* ordered CsBr₀.₅I₀.₅ (space group P4/mmm), -1% (001) biaxial strain: PBE E_strain 0.822 meV per atom, average in-plane stress (σ_xx + σ_yy)/2 (tensile > 0) -0.273 GPa
* InGaAl₄N₆ (space group Cm), -1.6% (100) biaxial strain: PET-OMAD-S+D3(BJ) (machine-learned potential) mean atomic volume 11 Å³/atom
* HfTiFe₂H₂ (space group Amm2): r2SCAN (remark: doubtful) net magnetic moment μ 0.4 μB per atom
* KLiAu₂S₂ (space group Amm2), +0.8% (001) biaxial strain: PBE (remark: doubtful) unit-cell parameter a 6.483 Å
* Cs2AgSbI6 (space group P4/mmm): PBE+D3 E_form -1.2 eV/atom
* W₃S₄Se₂, two-dimensional (2D) nanosheet, ε_xx = +3%, other strain components zero, x ∥ shortest lattice vector: PET-OMAD-S (machine-learned potential) E_strain 11.21 meV per atom, uniaxial stress as force per unit width (positive for tension) 3.952 N/m
* Pb₂FeTaO₆ (space group Fm3̄m): PBE+U net magnetic moment μ 0.0 μB per atom
* Zn₂SnGeO₆ (space group R3): PBE C33 262.6 GPa, C44 73.95 GPa, polycrystalline Poisson's ratio ν (Hill average) 0.301, aggregate compressional wave velocity V_P 6.705 km/s, speed of sound (shear waves, polycrystal) 3.576 km/s, Θ_D (elastic) 538.0 K
* ordered GaTe₀.₅S₀.₅ (space group R3̄m): PBE E_form -0.3 eV/atom
* EuSiSb₂ (space group P3m1): PBEsol mean atomic volume 31 Å³/atom
* Ni₂H (space group R3̄m), uniaxial [0001] strain of +1%, laterally clamped: PBE nearest-neighbor distance averaged over all atoms 1.838 Å, shortest H–neighbor distance in the first coordination shell 1.838 Å, distance from H to its farthest first-shell neighbor 1.838 Å
* vacancy-ordered double perovskite Cs2TeCl6 (space group Fm-3m): r2SCAN calculated min. direct gap 3.128 eV
* Cr₂HfZrN₄ (space group P2/m), lattice parameters set to Cr₂HfTiN₄ values: PBE nearest-neighbor distance averaged over all atoms 2.104 Å, avg. NN distance at the Zr site (6 neighbors) 2.207 Å
* NiFe (space group R-3m), +1% biaxial strain in the (0001) plane: PBEsol (remark: doubtful) E_strain 2.666 meV per atom
* Li2TaVN4 (space group C2/m): MACE-MPA-0 (machine-learned potential) bulk modulus B 132 GPa
* Pt₂Al₃ (space group P3̄m1), at 4 gigapascals: PBE density of states within about 0.2 eV of the Fermi energy 0.170 states/eV per atom
* Cd₂Bi₂S₄IBr (space group Cm), +1.2% (001) biaxial strain: PBEsol+D3(BJ) calculated min. direct gap 1.596 eV
* CaZnBiF (space group P4/nmm): r2SCAN ρ 6.642 g/cm³, nearest-neighbor distance averaged over all atoms 2.595 Å, unit-cell parameter a 4.223 Å, lattice constant c 9.346 Å, avg. NN distance at the Zn site (8 neighbors) 2.884 Å
* MoB₂ (space group P6₃/mmc), at 8 gigapascals: PET-MAD-S 1.6 (machine-learned potential) mean atomic volume 9 Å³/atom; vs experiment: MoB2 (P6/mmm) at ambient pressure: volume = 8.36 Å³/atom (diffraction)
* CsPbBr₃ (space group I4/mcm): PBE mean atomic volume 42 Å³/atom; vs experiment: CsPbBr3 (Pnma): volume = 39.83 Å³/atom (diffraction)
* RbLuTi₂O₆ (space group Amm2): MACE-MPA-0 (machine-learned potential) mean atomic volume 12 Å³/atom
* Ni₆SnGeSi (space group P6̄): MACE-MPA-0 (machine-learned potential) E_form -0.3 eV/atom
* HgZn₃Se₂Te₂ (space group Pmm2), -1% (001) biaxial strain: PET-OMat-S (machine-learned potential) E_strain 0.995 meV per atom, average in-plane stress (σ_xx + σ_yy)/2 (tensile > 0) -0.570 GPa
* ordered Hg₀.₅Zn₀.₅Te (space group P3m1): PBE0 calculated min. direct gap 1.435 eV